First-principles data

KLa<sub>2</sub>CuS<sub>4</sub> (space group Cmcm) by r2SCAN -> theoretical band gap E<sub>g</sub> 1.33 eV
Ruddlesden-Popper Sr2SnO4 (space group I4/mmm) by HSE06 -> theoretical band gap E<sub>g</sub> 4.60 eV [measured: Sr2SnO4 (Cmce): optical gap = 4.6 eV (roughly, at an unstated temperature, by optical absorption)]
Li<sub>2</sub>CaSiO<sub>4</sub> (space group Cm) by HSE06 -> theoretical band gap E<sub>g</sub> 6.95 eV
Zn<sub>2</sub>SbI (space group P-4m2) by DD-r2SCANH with spin-orbit coupling -> theoretical band gap E<sub>g</sub> 2.08 eV
Ac<sub>2</sub>Ge<sub>3</sub>O<sub>9</sub> (space group I23) by GW (G0W0 from r2SCAN) -> theoretical band gap E<sub>g</sub> 3.79 eV
CsGeAs<sub>3</sub>O<sub>6</sub> (space group R3) by G0W0 with spin-orbit coupling -> theoretical band gap E<sub>g</sub> 5.50 eV
Li<sub>4</sub>HgP<sub>2</sub> (space group R-3m) by an optimally tuned hybrid with spin-orbit coupling -> theoretical band gap E<sub>g</sub> 1.42 eV
CaCrN<sub>2</sub> (space group I-42d) by HSE06 -> theoretical band gap E<sub>g</sub> 0.27 eV
SbSeI (space group Pmn2<sub>1</sub>) by optB86b-vdW -> theoretical band gap E<sub>g</sub> 0.29 eV [measured: SbSeI (Pnma): optical gap = 1.66 eV (single crystal, 300 K, optical transmission)]
Th<sub>3</sub>GeC (space group Pm-3m) by r2SCAN -> theoretical band gap E<sub>g</sub> 0.00 eV
Na<sub>2</sub>CoInH<sub>6</sub> (space group Fm-3m) by HSE06 -> theoretical band gap E<sub>g</sub> 0.56 eV
AgPt2Se3 (space group P-3m1) by HSE06 -> theoretical band gap E<sub>g</sub> 0.56 eV
AuBTe<sub>2</sub> (space group Ibam) by r2SCAN+D4 -> theoretical band gap E<sub>g</sub> 0.00 eV
LiSr<sub>2</sub>NF<sub>2</sub> (space group Immm) by HSE06 -> theoretical band gap E<sub>g</sub> 2.01 eV
K<sub>2</sub>BaW<sub>2</sub>O<sub>8</sub> (space group R-3m) by r2SCAN -> theoretical band gap E<sub>g</sub> 5.55 eV
HfS<sub>2</sub> (space group Fd-3m) by r2SCAN -> theoretical band gap E<sub>g</sub> 0.95 eV [measured: HfS2 (P-3m1): band gap = 2.02 eV (300 K, transmittance and thermoreflectance)]